formula & space group & case & theory & remark & work function [eV] & expt. \\
\hline
TiSnS2Se2 & Pm & sheet, 2 layers & optB88-vdW & doubtful & 6.15 & - \\
(010) GeNbSiTi surface & Cm & 9.1 Å film & DFT (r2SCAN) & - & 4.22 & - \\
tungsten ditelluride & - & I_Te in a sheet, 1 in 24 & DFT-PBE & doubtful & 3.49 & - \\
(100) CoFe₃Ni₃ surface & Imm2 & 4.9 Å film & DFT-PBEsol & - & 4.38 & - \\
AsFe₂I & P4mm & ultrathin sheet, 4 layers & rev-vdW-DF2 & doubtful & 5.32 & - \\
(001) iron diantimonide surface & Pnnm & 6.2 Å film & DFT-PBEsol & doubtful & 4.34 & - \\
ordered HfTe₀.₅Se₁.₅ & P-3m1 & ultrathin sheet, 1 layer & DFT (LDA) & - & 5.22 & - \\
NbWTe4 & Cm & sheet, 1 layer & DFT (LDA) & - & 5.17 & - \\
(10-10) hafnium nitride surface & P6₃/mmc & 10.9 Å film & rVV10 & - & 4.13 & HfN (Fm-3m): work function = 3.7 eV \\
ZrWC2 & - & (11-20) film, about 9 Å thick (on the ordered crystal's own axes), with Mo for the outermost W & DFT-PBEsol & - & 3.75 & - \\
(001) CoNiSi₂ surface & P2₁ & 8.8 Å film & DFT (r2SCAN) & - & 4.75 & - \\
(10-10) C14 HfOs₂ surface & - & 4.5 Å film & DFT-PBE & - & 4.05 & - \\
C54 TiSi2 & Fddd & (100) surface, 4.8 Å film & DFT-PBE & - & 3.88 & TiSi2 (Fddd): work function = 4 eV (approximate mid-value of reported values) \\
TaW & Cmmm & (010) surface, 4.6 Å film & DFT-PBE & - & 4.69 & - \\
LuNi2B2C & I4/mmm & (100) surface, 3.4 Å film & DFT (r2SCAN) & - & 4.61 & - \\
RuTi & - & (110) slab, about 9 Å thick, with Nb for the outermost Ti & DFT (r2SCAN) & - & 4.55 & - \\
PdNiGeSi & - & (010) film, about 12 Å thick (on the ordered crystal's own axes) & DFT (r2SCAN) & - & 4.84 & - \\
Ge₂NbSi₂W & - & (100) slab, about 12 Å thick (on the ordered crystal's own axes) & DFT (LDA) & - & 4.45 & - \\
(001) Ge₂Si₄Ta₃ surface & C222 & 13.2 Å film & DFT-PBEsol & - & 4.27 & - \\
PtNiGeSi & P21/m & (010) surface, 7.2 Å film & DFT-PBEsol & - & 4.79 & - \\
L11 NiCu & R-3m & (10-10) surface, 3.6 Å film & DFT-PBEsol & - & 4.89 & - \\
(11-20) AlCNbTi surface & P6₃mc & 6.2 Å film & DFT-PBE & - & 3.35 & - \\
(110) body-centered cubic molybdenum surface & - & 11.1 Å film & DFT (r2SCAN) & - & 4.50 & work function = 4.95 eV ((110) face) \\
(010) O₄TiW surface & Cmmm & 13.7 Å film & DFT-PBE & - & 4.77 & - \\
(11-20) θ-tantalum nitride surface & P-6m2 & 4.4 Å film & DFT-PBE & - & 4.17 & TaN (phase not stated): work function = 4.3 eV (film, approximate, gate metal) \\
(110) B₈CrFe surface & P2/m & 9.9 Å film & DFT-PBE & doubtful & 4.91 & - \\
(11-20) AlCMoTi surface & P-3m1 & 6.0 Å film & DFT-PBEsol & - & 3.70 & - \\
ordered Al₀.₅In₀.₂₅Ga₀.₂₅Se & - & neutral V_Al (next to 1 In and 3 Se) in a sheet, 32-atom cell & DFT-PBEsol & - & 5.74 & - \\
(010) MoTi surface & Cmmm & 16.4 Å film & DFT (r2SCAN) & - & 4.69 & - \\
(110) NbNiSi surface & F-43m & 7.9 Å film & DFT-PBE & - & 4.74 & - \\
niobium disilicide & - & (0001) slab, about 9 Å thick & DFT-PBE & - & 3.98 & - \\
(010) ordered TiSi₀.₅Ge₀.₅ surface & P-6m2 & 3.5 Å film & DFT-PBEsol & - & 4.48 & - \\